formula, space group, case, method, remark, mean atomic volume [A^3/atom], experiment
intermetallic TiRuNi3Co3, "Amm2, #38", -, r²SCAN, doubtful, 11.9, -
LaCoSi2, Cmcm, -, GGA-PBEsol, -, 17.4, -
intermetallic Ta2Ag9Ni, "I4/mmm, #139", I4/mmm order with 67% unlike pairs, GGA-PBEsol, -, 16.5, -
HfZrV6Ge4 (hafnium zirconium vanadium germanide), "Amm2, #38", +2.4% biaxial strain in the (001) plane, MACE-MPA-0 (machine-learned potential), -, 16.0, -
Ba3Mg2Cu2As4 (barium magnesium copper arsenide), "P-3m1, #164", -, GGA-PBEsol, -, 25.1, -
WMoS4, P-6m2, P-6m2 order with 50% unlike pairs, rev-vdW-DF2, -, 18.0, -
intermetallic YAu2InAl, "P4/nmm, #129", -, GGA-PBEsol, -, 20.8, -
Sc4S4TeSe, "C2/m, #12", -, rev-vdW-DF2, -, 23.4, -
Ta2Nb4As3Bi3, "Cm, #8", -1.5% biaxial strain in the (100) plane, GGA-PBEsol, -, 19.5, -
Ba6Mo2N6O, "R-3, #148", -, r²SCAN, -, 22.3, -
ZrSnSe2Te2, "P-3m1, #164", +1.5% biaxial strain in the (0001) plane, rev-vdW-DF2, -, 29.5, -
ScPTe, "P4/nmm, #129", -, PET-OMAD-S (machine-learned potential), -, 21.5, -
intermetallic CsNaTlBi, "R3m, #160", -, GGA-PBEsol, -, 40.5, -
Ti2Pd2GaSb (titanium palladium gallium antimonide), "Fdd2, #43", -, r²SCAN, -, 18.6, -
Ti3Co2NiSi3 (titanium cobalt nickel silicide), "Cm, #8", -, r²SCAN, -, 14.4, -
WMnFeZn, F-43m, -, OFR2, -, 12.2, -
Hf3NbCN2, "Imm2, #44", +1% uniaxial strain along [001], r²SCAN, -, 13.2, -
intermetallic HfZrPt2Pd4, "P4/mmm, #123", -1.6% biaxial strain in the (110) plane, MACE-MPA-0 (machine-learned potential), -, 16.1, -
Pb4Po3Te, Pm-3m, -, MS2, -, 34.7, -
intermetallic ScPd2Pb, "Fm-3m, #225", -, r²SCAN, -, 18.4, -
intermetallic FePd2Co2Pt4, "Cm, #8", -, GGA-PBEsol, -, 13.7, -
Lu2Br5 (lutetium bromide), "P2_1/m, #11", +3% uniaxial strain along [010], HSE06+D3(BJ), -, 27.2, -
K3AuS2 (potassium gold sulfide), "R32, #155", -, DFT-LDA, -, 36.9, -
D022 VPt3, "I4/mmm, #139", -3% uniaxial strain along [001], GGA-PBEsol, -, 14.3, unstrained VPt3 (I4/mmm): volume = 14.58 Å³/atom (diffraction)